Q: What does r2SCAN+rVV10 give for TlGa13Te20 (R3) (temperature: 300)?
A: The largest principal value of the r2SCAN BTE lattice thermal conductivity tensor at 300 K is 0.83 W/m-K, the κ_L (avg., isotopically pure, 300 K, r2SCAN-BTE) is 0.60 W/m-K, the four-phonon contribution to the total scattering rate of heat-carrying phonons at 300 K (BTE, r2SCAN) is 15.2 %, the phonon mean free path at 50% cumulative lattice thermal conductivity at 300 K (BTE, r2SCAN) is 53.1 nm, the lattice thermal conductivity along the a axis at 300 K from the Boltzmann transport equation with r2SCAN is 0.49 W/m-K and the lattice thermal conductivity along the b axis at 300 K (BTE, r2SCAN) is 0.49 W/m-K.

Task: estimate the r2SCAN+rVV10 result for ZnAg2GeTe4 (I-4, tetragonal) (temperature: 300).
Answer: largest principal value of the r2SCAN BTE lattice thermal conductivity tensor at 300 K 1.20 W/m-K, κ_L (avg., isotopically pure, 300 K, r2SCAN-BTE) 1.19 W/m-K, four-phonon contribution to the total scattering rate of heat-carrying phonons at 300 K (BTE, r2SCAN) 27.2 %, phonon mean free path at 50% cumulative lattice thermal conductivity at 300 K (BTE, r2SCAN) 40.5 nm, lattice thermal conductivity along the a axis at 300 K from the Boltzmann transport equation with r2SCAN 1.20 W/m-K and lattice thermal conductivity along the b axis at 300 K (BTE, r2SCAN) 1.20 W/m-K

Task: estimate the r2SCAN+rVV10 result for AlMg2SbN4 (I-4, tetragonal) (temperature: 300).
Answer: largest principal value of the r2SCAN BTE lattice thermal conductivity tensor at 300 K 55.35 W/m-K, κ_L (avg., isotopically pure, 300 K, r2SCAN-BTE) 56.89 W/m-K, four-phonon contribution to the total scattering rate of heat-carrying phonons at 300 K (BTE, r2SCAN) 1.9 %, phonon mean free path at 50% cumulative lattice thermal conductivity at 300 K (BTE, r2SCAN) 203.7 nm, lattice thermal conductivity along the a axis at 300 K from the Boltzmann transport equation with r2SCAN 53.54 W/m-K and lattice thermal conductivity along the b axis at 300 K (BTE, r2SCAN) 53.54 W/m-K

Task: estimate the DFT-r2SCAN result for Cd2MgAs2 (I41/acd, tetragonal) (temperature: 300).
Answer: largest principal value of the r2SCAN BTE lattice thermal conductivity tensor at 300 K 0.79 W/m-K, κ_L (avg., isotopically pure, 300 K, r2SCAN-BTE) 0.75 W/m-K, four-phonon contribution to the total scattering rate of heat-carrying phonons at 300 K (BTE, r2SCAN) 14.4 %, phonon mean free path at 50% cumulative lattice thermal conductivity at 300 K (BTE, r2SCAN) 43.1 nm, lattice thermal conductivity along the a axis at 300 K from the Boltzmann transport equation with r2SCAN 0.79 W/m-K and lattice thermal conductivity along the b axis at 300 K (BTE, r2SCAN) 0.79 W/m-K

Task: estimate the DFT-r2SCAN result for RhCoMgS4 (Imma, orthorhombic) (temperature: 300).
Answer: largest principal value of the r2SCAN BTE lattice thermal conductivity tensor at 300 K 23.27 W/m-K, κ_L (avg., isotopically pure, 300 K, r2SCAN-BTE) 22.09 W/m-K, four-phonon contribution to the total scattering rate of heat-carrying phonons at 300 K (BTE, r2SCAN) 3.1 %, phonon mean free path at 50% cumulative lattice thermal conductivity at 300 K (BTE, r2SCAN) 141.5 nm, lattice thermal conductivity along the a axis at 300 K from the Boltzmann transport equation with r2SCAN 20.04 W/m-K and lattice thermal conductivity along the b axis at 300 K (BTE, r2SCAN) 23.27 W/m-K

Task: estimate the DFT-r2SCAN result for LiBeAlO3 (R3m) (temperature: 300, grain: 20).
Answer: largest principal value of the r2SCAN BTE lattice thermal conductivity tensor at 300 K 38.95 W/m-K, κ_L (avg., isotopically pure, 300 K, r2SCAN-BTE) 30.64 W/m-K, four-phonon contribution to the total scattering rate of heat-carrying phonons at 300 K (BTE, r2SCAN) 14.5 %, phonon mean free path at 50% cumulative lattice thermal conductivity at 300 K (BTE, r2SCAN) 18.4 nm, lattice thermal conductivity along the a axis at 300 K from the Boltzmann transport equation with r2SCAN 38.95 W/m-K and lattice thermal conductivity along the b axis at 300 K (BTE, r2SCAN) 38.95 W/m-K

Q: What does DFT-r2SCAN give for MgAs2O6 (P-31m, trigonal) (temperature: 300)?
A: The largest principal value of the r2SCAN BTE lattice thermal conductivity tensor at 300 K is 24.82 W/m-K, the κ_L (avg., isotopically pure, 300 K, r2SCAN-BTE) is 19.85 W/m-K, the four-phonon contribution to the total scattering rate of heat-carrying phonons at 300 K (BTE, r2SCAN) is 3.9 %, the phonon mean free path at 50% cumulative lattice thermal conductivity at 300 K (BTE, r2SCAN) is 45.5 nm, the lattice thermal conductivity along the a axis at 300 K from the Boltzmann transport equation with r2SCAN is 24.82 W/m-K and the lattice thermal conductivity along the b axis at 300 K (BTE, r2SCAN) is 24.82 W/m-K.

Q: What does DFT-r2SCAN give for Al2AcLaO6 (Fm-3m, cubic) (temperature: 300)?
A: The largest principal value of the r2SCAN BTE lattice thermal conductivity tensor at 300 K is 8.87 W/m-K, the κ_L (avg., isotopically pure, 300 K, r2SCAN-BTE) is 8.87 W/m-K, the four-phonon contribution to the total scattering rate of heat-carrying phonons at 300 K (BTE, r2SCAN) is 16.0 %, the phonon mean free path at 50% cumulative lattice thermal conductivity at 300 K (BTE, r2SCAN) is 4.4 nm, the lattice thermal conductivity along the a axis at 300 K from the Boltzmann transport equation with r2SCAN is 8.87 W/m-K and the lattice thermal conductivity along the b axis at 300 K (BTE, r2SCAN) is 8.87 W/m-K.

Task: estimate the DFT-r2SCAN result for IrPt2TeSe5 (Pm, monoclinic) (temperature: 300).
Answer: largest principal value of the r2SCAN BTE lattice thermal conductivity tensor at 300 K 34.76 W/m-K, κ_L (avg., isotopically pure, 300 K, r2SCAN-BTE) 18.58 W/m-K, four-phonon contribution to the total scattering rate of heat-carrying phonons at 300 K (BTE, r2SCAN) 5.1 %, phonon mean free path at 50% cumulative lattice thermal conductivity at 300 K (BTE, r2SCAN) 109.6 nm, lattice thermal conductivity along the a axis at 300 K from the Boltzmann transport equation with r2SCAN 15.94 W/m-K and lattice thermal conductivity along the b axis at 300 K (BTE, r2SCAN) 34.76 W/m-K

Task: estimate the r2SCAN+rVV10 result for ordered Mg0.2Cd0.8S (I-4, tetragonal).
Answer: largest principal value of the r2SCAN BTE lattice thermal conductivity tensor at 300 K 7.32 W/m-K

Task: estimate the DFT-r2SCAN result for Ac2O3 (Cmcm) (temperature: 300).
Answer: largest principal value of the r2SCAN BTE lattice thermal conductivity tensor at 300 K 2.56 W/m-K, κ_L (avg., isotopically pure, 300 K, r2SCAN-BTE) 1.99 W/m-K, four-phonon contribution to the total scattering rate of heat-carrying phonons at 300 K (BTE, r2SCAN) 13.8 %, phonon mean free path at 50% cumulative lattice thermal conductivity at 300 K (BTE, r2SCAN) 14.3 nm, lattice thermal conductivity along the a axis at 300 K from the Boltzmann transport equation with r2SCAN 2.56 W/m-K and lattice thermal conductivity along the b axis at 300 K (BTE, r2SCAN) 1.50 W/m-K

Task: estimate the r2SCAN+rVV10 result for ZnCu2GeTe4 (Pc, monoclinic) (temperature: 300).
Answer: largest principal value of the r2SCAN BTE lattice thermal conductivity tensor at 300 K 8.46 W/m-K, κ_L (avg., isotopically pure, 300 K, r2SCAN-BTE) 8.29 W/m-K, four-phonon contribution to the total scattering rate of heat-carrying phonons at 300 K (BTE, r2SCAN) 17.0 %, phonon mean free path at 50% cumulative lattice thermal conductivity at 300 K (BTE, r2SCAN) 143.9 nm, lattice thermal conductivity along the a axis at 300 K from the Boltzmann transport equation with r2SCAN 8.42 W/m-K and lattice thermal conductivity along the b axis at 300 K (BTE, r2SCAN) 7.72 W/m-K
In the lab, ZnCu2GeTe4 (I-4) shows a thermal conductivity of 3.8 W/(m K) (295 K, less the electrons' part, lattice part).

Task: estimate the r2SCAN+rVV10 result for InRb3As2 (Ibam, orthorhombic) (temperature: 300).
Answer: largest principal value of the r2SCAN BTE lattice thermal conductivity tensor at 300 K 0.87 W/m-K, κ_L (avg., isotopically pure, 300 K, r2SCAN-BTE) 0.73 W/m-K, four-phonon contribution to the total scattering rate of heat-carrying phonons at 300 K (BTE, r2SCAN) 13.0 %, phonon mean free path at 50% cumulative lattice thermal conductivity at 300 K (BTE, r2SCAN) 11.3 nm, lattice thermal conductivity along the a axis at 300 K from the Boltzmann transport equation with r2SCAN 0.71 W/m-K and lattice thermal conductivity along the b axis at 300 K (BTE, r2SCAN) 0.62 W/m-K

Q: What does DFT-r2SCAN give for ordered Ga0.25Al0.75As (P-43m, cubic)?
A: The largest principal value of the r2SCAN BTE lattice thermal conductivity tensor at 300 K is 48.58 W/m-K.

Q: What does DFT-r2SCAN give for PbCs4Si3 (P-43n, cubic) (temperature: 300)?
A: The largest principal value of the r2SCAN BTE lattice thermal conductivity tensor at 300 K is 0.23 W/m-K, the κ_L (avg., isotopically pure, 300 K, r2SCAN-BTE) is 0.23 W/m-K, the four-phonon contribution to the total scattering rate of heat-carrying phonons at 300 K (BTE, r2SCAN) is 8.0 %, the phonon mean free path at 50% cumulative lattice thermal conductivity at 300 K (BTE, r2SCAN) is 21.1 nm, the lattice thermal conductivity along the a axis at 300 K from the Boltzmann transport equation with r2SCAN is 0.23 W/m-K and the lattice thermal conductivity along the b axis at 300 K (BTE, r2SCAN) is 0.23 W/m-K.

Task: estimate the DFT-r2SCAN result for AlZnRb2As2I (I-4m2, tetragonal) (temperature: 300).
Answer: largest principal value of the r2SCAN BTE lattice thermal conductivity tensor at 300 K 1.96 W/m-K, κ_L (avg., isotopically pure, 300 K, r2SCAN-BTE) 1.52 W/m-K, four-phonon contribution to the total scattering rate of heat-carrying phonons at 300 K (BTE, r2SCAN) 22.2 %, phonon mean free path at 50% cumulative lattice thermal conductivity at 300 K (BTE, r2SCAN) 7.4 nm, lattice thermal conductivity along the a axis at 300 K from the Boltzmann transport equation with r2SCAN 1.96 W/m-K and lattice thermal conductivity along the b axis at 300 K (BTE, r2SCAN) 1.96 W/m-K

Task: estimate the DFT-r2SCAN result for barium aluminum tantalate (Fm-3m, cubic) (temperature: 300).
Answer: largest principal value of the r2SCAN BTE lattice thermal conductivity tensor at 300 K 8.77 W/m-K, κ_L (avg., isotopically pure, 300 K, r2SCAN-BTE) 8.82 W/m-K, four-phonon contribution to the total scattering rate of heat-carrying phonons at 300 K (BTE, r2SCAN) 4.3 %, phonon mean free path at 50% cumulative lattice thermal conductivity at 300 K (BTE, r2SCAN) 54.0 nm, lattice thermal conductivity along the a axis at 300 K from the Boltzmann transport equation with r2SCAN 8.77 W/m-K and lattice thermal conductivity along the b axis at 300 K (BTE, r2SCAN) 8.77 W/m-K

Task: estimate the DFT-r2SCAN result for SnAl2CdSb4 (I-4, tetragonal) (temperature: 300).
Answer: largest principal value of the r2SCAN BTE lattice thermal conductivity tensor at 300 K 11.31 W/m-K, κ_L (avg., isotopically pure, 300 K, r2SCAN-BTE) 11.07 W/m-K, four-phonon contribution to the total scattering rate of heat-carrying phonons at 300 K (BTE, r2SCAN) 13.5 %, phonon mean free path at 50% cumulative lattice thermal conductivity at 300 K (BTE, r2SCAN) 407.8 nm, lattice thermal conductivity along the a axis at 300 K from the Boltzmann transport equation with r2SCAN 11.31 W/m-K and lattice thermal conductivity along the b axis at 300 K (BTE, r2SCAN) 11.31 W/m-K

Q: What does DFT-r2SCAN give for CdGeAsP (I212121, orthorhombic)?
A: The largest principal value of the r2SCAN BTE lattice thermal conductivity tensor at 300 K is 8.66 W/m-K.

Q: What does DFT-r2SCAN give for MgCo2O4 (Pnma)?
A: The largest principal value of the r2SCAN BTE lattice thermal conductivity tensor at 300 K is 26.19 W/m-K and the lattice heat conductivity over linear thermal expansivity (λ_lat/α) at 300 K with the r2SCAN functional is 2.00 MW/m.

Task: estimate the DFT-r2SCAN result for LaSbSiO6 (P21/c).
Answer: largest principal value of the r2SCAN BTE lattice thermal conductivity tensor at 300 K 5.06 W/m-K

Q: What does DFT-r2SCAN give for TmNaF4 (P3, trigonal) (temperature: 300)?
A: The largest principal value of the r2SCAN BTE lattice thermal conductivity tensor at 300 K is 2.72 W/m-K, the κ_L (avg., isotopically pure, 300 K, r2SCAN-BTE) is 2.40 W/m-K, the four-phonon contribution to the total scattering rate of heat-carrying phonons at 300 K (BTE, r2SCAN) is 7.0 %, the phonon mean free path at 50% cumulative lattice thermal conductivity at 300 K (BTE, r2SCAN) is 17.7 nm, the lattice thermal conductivity along the a axis at 300 K from the Boltzmann transport equation with r2SCAN is 2.24 W/m-K and the lattice thermal conductivity along the b axis at 300 K (BTE, r2SCAN) is 2.24 W/m-K.

Q: What does r2SCAN+rVV10 give for InZnAgTe3 (Cm, monoclinic)?
A: The largest principal value of the r2SCAN BTE lattice thermal conductivity tensor at 300 K is 2.67 W/m-K.

Task: estimate the r2SCAN+rVV10 result for Rb2SnTe4 (Pnma) (temperature: 300).
Answer: largest principal value of the r2SCAN BTE lattice thermal conductivity tensor at 300 K 0.38 W/m-K, κ_L (avg., isotopically pure, 300 K, r2SCAN-BTE) 0.31 W/m-K, four-phonon contribution to the total scattering rate of heat-carrying phonons at 300 K (BTE, r2SCAN) 14.7 %, phonon mean free path at 50% cumulative lattice thermal conductivity at 300 K (BTE, r2SCAN) 8.2 nm, lattice thermal conductivity along the a axis at 300 K from the Boltzmann transport equation with r2SCAN 0.24 W/m-K and lattice thermal conductivity along the b axis at 300 K (BTE, r2SCAN) 0.38 W/m-K